Simulation summary

Crystal  Space group  System  measured  Functional  Remark  Result
InGa4Sb5  I-4m2, no. 119  -  -  HSE  -  ΔH_f -0.23 eV per atom
In2N  I41/amd, no. 141  lattice parameters set to Sc2N values  -  PET-OMat-S (machine-learned potential)  without LO-TO splitting  highest optical phonon frequency at Γ 491 cm^-1
CaNi4O8  R-3m, no. 166  +1.5% isotropic strain within the (0001) plane  -  r2SCAN+SOC  -  magnetic moment 0.15 Bohr magnetons per atom
Cu4Hg2SiGeS8  Pm, no. 6  ε_[100] = +1%, uniaxial  -  CHGNet 0.3.0 (machine-learned potential)  without LO-TO splitting  highest optical phonon frequency at Γ 360 cm^-1
AgO (silver(II) oxide)  I41/a, no. 88  -  -  GGA-PBEsol  -  lowest Γ-point phonon frequency excluding acoustic modes (imaginary reported as negative) 44.61 cm^-1; average κ_L at 300 K 3.095 W/(m·K); phonon thermal conductivity perpendicular to the c-axis at 300 K 2.923 W/(m·K); c-axis lattice thermal conductivity at 300 K 3.437 W/(m·K); Tr(κ_L)/3 at 300 K with zero isotopic mass variance 3.113 W/(m·K)
Zn2Cd4SeTe5  P3m1, no. 156  -  -  Stillinger-Weber (force field)  -  lowest Γ-point phonon frequency excluding acoustic modes (imaginary reported as negative) 26.29 cm^-1
Cd2Pt3Si  R-3m, no. 166  -  -  GGA-PBEsol  -  volume 16.4 Å3/atom
Ga2SeTeS  Cc, no. 9  -  -  PET-OMat-S (machine-learned potential)  -  ΔH_f -0.50 eV per atom
Al2Ga2P2BiSb  Pmm2, no. 25  -  -  GGA-PBEsol  -  lowest Γ-point phonon frequency excluding acoustic modes (imaginary reported as negative) 44.91 cm^-1
Ac4Se3STe2  Cm, no. 8  -  -  PET-MAD-S 1.6 (machine-learned potential)  -  volume 35.6 Å3/atom
Co3Ga  Fm-3m, no. 225  -  -  optB86b-vdW  -  calculated E_gap 0.00 eV
K5NaO2Po  P4/mmm, no. 123  -  -  DFT-LDA  -  ΔH_f -1.11 eV per atom
SrCaO2  R-3m, no. 166  -3% isotropic strain within the (11-20) plane  -  AM05  -  volume 14.8 Å3/atom
1T-HfSe2  P-3m1  -  smallest direct gap 2.02 eV (1T, reflectivity)  GLLB-SC  -  calculated lowest direct band-gap energy E_dir 2.216 eV
SrMgAu2Si2  P-3m1, no. 164  -  -  HSE  -  elastic constant C33 92.50 GPa; elastic constant C44 33.09 GPa; Voigt-Reuss-Hill Poisson ratio ν_VRH 0.268; aggregate compressional wave velocity V_P 4.212 km/s; speed of sound (shear waves, polycrystal) 2.371 km/s; Debye temperature from elastic wave velocities 287.9 K
LiLaAg2  R-3m, no. 166  -  -  TPSS  -  ΔH_f -0.17 eV per atom
Au2ZnCl4  I-4  -  -  WC  -  calculated E_gap 0.70 eV
rock-salt indium monoselenide  -  -  InSe (phase not stated): formation enthalpy -118 kJ/mol (powder, 298.15 K, uncertainty 13 kJ/mol, auxiliary data not documented, oxygen combustion calorimetry)  OFR2  -  ΔH_f -0.51 eV per atom
In2Ga3P3Se3  Pmm2  -  -  GGA-PBEsol  -  CBM effective mass 0.10 m_0
BaSrCaFeSe6  F-43m, no. 216  -  -  r2SCAN+rVV10  -  density of states within about 0.2 eV of the Fermi energy 0.538 states/eV per atom; spin polarization near E_F 6.08 %; maximum site-projected spin moment 3.067 Bohr magnetons
Hf2TiS3Se3  P3m1, no. 156  -  -  r2SCAN+D3(BJ)  -  ρ_calc 5.993 g cm⁻³; mean distance to the closest neighbouring atom 2.544 Å; a-axis length 3.627 Å; cell parameter along the c axis 17.95 Å; mean distance between the hafnium site and the 6 closest atoms 2.590 Å
rutile vanadium dioxide  P42/mnm, no. 136  pressure: 10 GPa  VO2 (P42/mnm) at ambient pressure: volume 9.77 Å³/atom (diffraction)  r²SCAN  -  volume 9.4 Å3/atom
CuAu  P6/mmm, no. 191  -  CuAu (P4/mmm): volume 14.39 Å³/atom (diffraction)  SOGGA  -  volume 15.9 Å3/atom
Na2ScPS4  P2/m  -  -  GGA-PBEsol  -  CBM effective mass 0.27 m_0
PbSi4C5  P3m1, no. 156  -  -  r²SCAN  -  hole effective mass (harmonic mean over directions) 0.619 m_0
CuS (copper(II) sulfide)  P63mc, no. 186  (0001) plane strained biaxially by +2.4%, remaining dimensions unchanged  -  r²SCAN  -  mean distance to the closest neighbouring atom 2.265 Å; minimum first-shell distance around S 2.257 Å; first-shell S bond distance (max.) 2.282 Å
HfSiC2  P3m1, no. 156  -  -  OFR2  -  hole effective mass (harmonic mean over directions) 0.936 m_0
Ba2SrCdS4  Cmmm  -  -  r²SCAN  -  ρ_calc 4.287 g cm⁻³; mean distance to the closest neighbouring atom 2.931 Å; a-axis length 8.641 Å; lattice parameter b 12.64 Å; cell parameter along the c axis 4.275 Å; mean distance between the cadmium site and the 6 closest atoms 3.027 Å
CsKMg2SbAs  Imm2, no. 44  -  -  mBEEF  -  volume 32.9 Å3/atom
Fe4TiSi3  P4/mmm  -  -  SevenNet-0 (machine-learned potential)  -  elastic constant C44 84.98 GPa; Voigt-Reuss-Hill Poisson ratio ν_VRH 0.377; aggregate compressional wave velocity V_P 7.797 km/s; speed of sound (shear waves, polycrystal) 3.463 km/s; Debye temperature from elastic wave velocities 522.2 K
SnPtSe4  P2/m, no. 10  -  -  GGA-PBEsol  -  density of states within about 0.2 eV of the Fermi energy 0.374 states/eV per atom
KTl2TaO4  Cm, no. 8  -1% isotropic strain within the (001) plane  -  HSE  -  calculated lowest direct band-gap energy E_dir 4.074 eV